First-principles data

K4OI2 in I4/mmm, tetragonal (ε_biax = -1% in the (100) plane) was studied in DFT-PBE, where its volume equals 35.8 Å³/atom. Pt6InBi in P4/mmm, tetragonal (+0.75% [001] uniaxial strain) was studied in SevenNet-0 (machine-learned potential), where its volume equals 17.4 Å³/atom. Within DFT (LDA), CdI2-type MgI2 in P-3m1 (+2% biaxial strain in the (0001) plane) is found to have a volume of 32.2 Å³/atom. As measured, unstrained MgI2 (P-3m1) has a volume of 34.18 Å³/atom (150 K, diffraction). Within DFT (LDA), platinum disulfide in P-3m1, trigonal is found to have a volume of 16.4 Å³/atom. In experiments on PtS2 (P-3m1), the volume is 18.26 Å³/atom (diffraction). TiSi3O8 in C2 (at 9 GPa) was studied in DFT-PBEsol, where its volume equals 11.2 Å³/atom. Within r²SCAN+rVV10, boron suboxide in R-3m, rhombohedral (-0.8% [1-100] uniaxial strain) is found to have a volume of 7.3 Å³/atom. Experiment gives unstrained B6O (R-3m) a volume of 7.34 Å³/atom (diffraction). InGaAsSb in Pmm2, orthorhombic was studied in MACE-MPA-0 (machine-learned potential), where its volume equals 29.8 Å³/atom. Within DFT-PBEsol, BiTiO3 in Pm-3m, cubic (pressure: 4 GPa) is found to have a volume of 11.8 Å³/atom. Cd3F2Br2Cl2 in Fmmm (-1% uniaxial strain along [001]) was studied in CHGNet 0.3.0 (machine-learned potential), where its volume equals 30.0 Å³/atom. Within DFT (LDA), NbWTi2O8 in Pm is found to have a volume of 10.6 Å³/atom. Within SevenNet-0 (machine-learned potential), stannite Cu2CoSiS4 is found to have a volume of 17.7 Å³/atom. When it is measured, the volume is 17.87 Å³/atom (diffraction). SiGeN2O in Cc, monoclinic was studied in DFT-PBE, where its volume equals 13.2 Å³/atom. Within DFT (LDA), Bi2PCl in P3m1, trigonal is found to have a volume of 26.5 Å³/atom. Ga2AlSb3 in P63mc was studied in DFT-PBE, where its volume equals 30.1 Å³/atom. Within Stillinger-Weber (force field), HgZn2S2Se in Imm2 is found to have a volume of 22.5 Å³/atom. Within DFT-PBEsol, InGaSb2 in Pmmn, orthorhombic (pressure: 8 GPa) is found to have a volume of 22.8 Å³/atom. Within PET-OMat-S (machine-learned potential), Nb4CN3 in Pmm2, orthorhombic is found to have a volume of 11.3 Å³/atom. γ-copper iodide in F-43m, cubic (ε_biax = -0.75% in the (111) plane) was studied in PET-OMAD-S (machine-learned potential), where its volume equals 26.2 Å³/atom. In the lab, unstrained CuI (F-43m) shows a volume of 27.74 Å³/atom (diffraction). HfTi3N4 in R-3m, rhombohedral was studied in DFT (r2SCAN), where its volume equals 10.1 Å³/atom. GaY2N3 in P3m1 was studied in MACE-MPA-0 (machine-learned potential), where its volume equals 16.3 Å³/atom. Within GFN1-xTB (tight binding), SbB3N4 in Pmm2 is found to have a volume of 13.4 Å³/atom. Within DFT (r2SCAN), V3Pb in P63/mmc, hexagonal (ε_biax = +0.5% in the (0001) plane) is found to have a volume of 16.2 Å³/atom. Experimentally, unstrained V3Pb (Pm-3n) has a volume of 15.04 Å³/atom (diffraction). Within PET-MAD-S 1.6 (machine-learned potential), GePb3 in P-4m2, tetragonal is found to have a volume of 36.6 Å³/atom. Mg4GeBr4 in P-43m, cubic was studied in DFT-PBEsol, where its volume equals 29.1 Å³/atom. Within DFT (LDA), ScCu2InO4 in P-3m1 (+1% biaxial strain in the (0001) plane) is found to have a volume of 12.9 Å³/atom. Within optB88-vdW, HfZrN2 in P-6m2 is found to have a volume of 11.8 Å³/atom. lonsdaleite silicon was studied in DFT (LDA), where its volume equals 19.9 Å³/atom. Experimentally, Si (Fd-3m) has a volume of 20.02 Å³/atom (diffraction). Within DFT-PBE, zirconium titanate in Cmmm, orthorhombic (ε_biax = -1% in the (001) plane) is found to have a volume of 11.7 Å³/atom. Within PET-MAD-S 1.6 (machine-learned potential), GaAlO3 in Cm (+2% uniaxial strain along [001]) is found to have a volume of 10.0 Å³/atom. Within revTPSS, α-titanium (ε_biax = +1.6% in the (0001) plane) is found to have a volume of 17.3 Å³/atom. Experimentally, unstrained Ti (P63/mmc) has a volume of 17.64 Å³/atom (diffraction). InGa4AlSb6 in Cm, monoclinic was studied in DFT-PBE, where its volume equals 31.1 Å³/atom. copper scandium oxide in P4/mmm, tetragonal was studied in DFT-PBEsol, where its volume equals 10.2 Å³/atom. In experiments on CuScO2 (P63/mmc), the volume is 12.79 Å³/atom (300 K, diffraction).